AlB2-type ZrB₂ (P6/mmm, #191), uniaxially strained by -2.4% along [11̄00] / HSE06 / average volume per atom: 10 A^3/atom [observed: unstrained ZrB2 (P6/mmm): volume = 10.18 Å³/atom (diffraction)]
Al4AsSbBi2 (P2/m), at 1 GPa / r²SCAN / average volume per atom: 23 A^3/atom
rhombohedral BaSbO₃ (R3, #146), lattice parameters set to BaBiO₃ values / HSE06 / computed smallest valence-to-conduction band gap at the same k-point: 3.462 eV [observed: unstrained BaSbO3 (breathing-distorted cubic perovskite, Fm-3m): smallest direct gap = 2.54 eV (powder, 300 K, diffuse reflectance spectroscopy)]
tetragonal Ni₂ZrGe₂ (I4/mmm, #139) / GGA-PBEsol / elastic stiffness c33: 252.8 GPa / elastic stiffness c44: 71.98 GPa / isotropically averaged Drude plasma energy: 4.889 eV / basal-plane Drude plasma energy ħω_p: 4.299 eV / free-carrier plasma energy in the c direction: 5.896 eV / (ρλ)_avg over directions: 10.37 10⁻¹⁶ Ω m²
Cs5CuO2Te (P4/mmm) / PBEsol+U / computed smallest valence-to-conduction band gap at the same k-point: 0.980 eV
orthorhombic Mg₂SiO₄ (Cmc2₁, #36), pressure: 15 GPa / HSE06 / average volume per atom: 8 A^3/atom [observed: Mg2SiO4 (Pnma) at ambient pressure: volume = 10.37 Å³/atom (295 K, diffraction)]
tetragonal Cu₂ZnBr₄ (I4̄2m, #121) / vdW-DF-cx / average volume per atom: 25 A^3/atom
rhombohedral NiPt (R3̄m, #166) / r²SCAN / near-Fermi-level density of states (DOS, window half-width ≈ 0.2 eV): 0.618 states/eV per atom / average vF: 5.454 10⁵ m/s / DOS spin polarization near EF: -42.61 % / highest spin magnetic moment among all atomic sites: 0.984 μ_B [observed: Ni0.5Pt0.5 (alloy, Fm-3m): ordered moment = 0.28 μB (for Ni, magnetic diffuse neutron scattering)]
In2SeS (P2/m) / optB88-vdW / conduction-band effective mass: 0.10 m_e
orthorhombic ordered K₀.₇₅Rb₀.₂₅F₂ (Immm, #71) / r²SCAN / average volume per atom: 17 A^3/atom
Ti2CuPd5 (I4/mmm) / LDA / near-Fermi-level density of states (DOS, window half-width ≈ 0.2 eV): 1.231 states/eV per atom / DOS spin polarization near EF: 36.34 % / highest spin magnetic moment among all atomic sites: 0.306 μ_B
tetragonal Sr₂SbH (P4/nmm, #129) / PET-MAD-S 1.6 (machine-learned potential) / average volume per atom: 27 A^3/atom